DFT results

potassium antimonide [No. 194], at 4.5 GPa by PBEsol+SOC => calculated bandgap energy 0.62 eV [measured: K3Sb (hexagonal, Na3As type, P63/mmc): band gap 1.1 eV (n-type)]
PdZrNb2Si4 [No. 6] by rev-vdW-DF2 => average volume per atom 16.2 Å³/atom
BiSbSe3, nanosheet by MS2 => calculated bandgap energy 0.83 eV
Hg2Pt [No. 123], under uniaxial strain of +1.5% in the [110] direction by PET-MAD-S 1.6 (machine-learned potential) => E_strain 0.538 meV per atom, uniaxial tensile stress (negative in compression) 0.537 GPa
CsCl-type CsAu [Pm-3m] by PET-OMAD-S (machine-learned potential) => average volume per atom 36.0 Å³/atom [measured: volume 38.71 Å³/atom (diffraction)]
Sn3ZrS8 [No. 166], -3% [0001] uniaxial strain, lateral dimensions fixed by RPBE => calculated bandgap energy 0.65 eV
Co3Mn3B4O12 [No. 146] by PBE+U => total magnetic moment per atom 0.27 μ_B/atom
cubic perovskite potassium nickel trifluoride, (001)-plane biaxial strain: -3% by HSE06 => total magnetic moment per atom 0.00 μ_B/atom
chloromagnesite (magnesium dichloride), (0001)-plane biaxial strain: +1.2% by PBE+D3(BJ) => average volume per atom 22.5 Å³/atom [measured: unstrained MgCl2 (R-3m): volume 21.88 Å³/atom (diffraction)]
α-cristobalite silicon dioxide by LDA => total energy with respect to the C2/c structure 28.08 meV per atom
GeSiO4 [No. 51] by SevenNet-0 (machine-learned potential) => formation energy from the elements -2.18 eV/atom
W3V [No. 65], (010)-plane biaxial strain: +2.4% by r²SCAN => near-Fermi-level density of states (DOS, window half-width ≈ 0.2 eV) 0.464 states/eV per atom, average electron speed at the Fermi level 5.912 10⁵ m/s, avg. in-plane stress (+ = tension) 9.717 GPa